First-principles data

MACE-MPA-0 (machine-learned potential) run on high-temperature cubic Ni₃Sn finished: E_f = -0.13 eV atom⁻¹ [experimental value: Ni3Sn (P63/mmc): formation enthalpy = -97.3 kJ/mol (298 K)]
PBEsol run on cubic AuBiCa in #216 finished: E_f = -0.75 eV atom⁻¹
PBE run on LiTaO3 in Pnma finished: E_f = -2.62 eV atom⁻¹ [experimental value: LiTaO3 (rhombohedral, R3c): formation enthalpy = -1416 kJ/mol (powder, 298 K, oxide melt solution calorimetry with thermochemical cycle)]
SevenNet-0 (machine-learned potential) run on rhombohedral InO₃Sc in #161 finished: E_f = -2.56 eV atom⁻¹
PBE+U run on hexagonal GdNiP₂Tm in #186 finished: E_f = -1.35 eV atom⁻¹
SCAN run on cubic ordered Hf₀.₅Zr₀.₅ in #221 finished: E_f = 0.14 eV atom⁻¹
PBE+D2 run on tetragonal CrNi₄ in #87 (remark: doubtful: it includes the strain energy of another functional's geometry) finished: E_f = -0.02 eV atom⁻¹
PBE run on spinel Al₂CdO₄ finished: E_f = -2.44 eV atom⁻¹ [experimental value: formation enthalpy = -1917 kJ/mol (298 K, Kubaschewski's thermochemical tables)]
LDA run on hexagonal MoS₂Se₂Ta in #187 (remark: doubtful: it includes the strain energy of another functional's geometry) finished: E_f = -0.90 eV atom⁻¹
LDA run on CdMn2O3 in C2/m, spins ferromagnetic (remark: doubtful: it includes the strain energy of another functional's geometry) finished: E_f = -1.32 eV atom⁻¹
LDA run on NaCuBr2 in P4/mmm finished: E_f = -1.06 eV atom⁻¹
PBEsol run on tetragonal Al₂IrNb in #119 finished: E_f = -0.47 eV atom⁻¹
BLYP run on orthorhombic O₆Pb₂SnTi in #25 (remark: doubtful: it includes the strain energy of another functional's geometry) finished: E_f = -1.86 eV atom⁻¹
MACE-MPA-0 (machine-learned potential) run on cubic STi in #216 finished: E_f = -0.95 eV atom⁻¹ [experimental value: STi (P63/mmc): formation enthalpy = -1.41 eV/atom (298 K)]
PBE run on orthorhombic CCoTa in #51 finished: E_f = -0.10 eV atom⁻¹
SevenNet-0 (machine-learned potential) run on tetragonal ClLaO in #129 finished: E_f = -3.24 eV atom⁻¹ [experimental value: formation enthalpy = -1014 kJ/mol (powder, average of published experimental values)]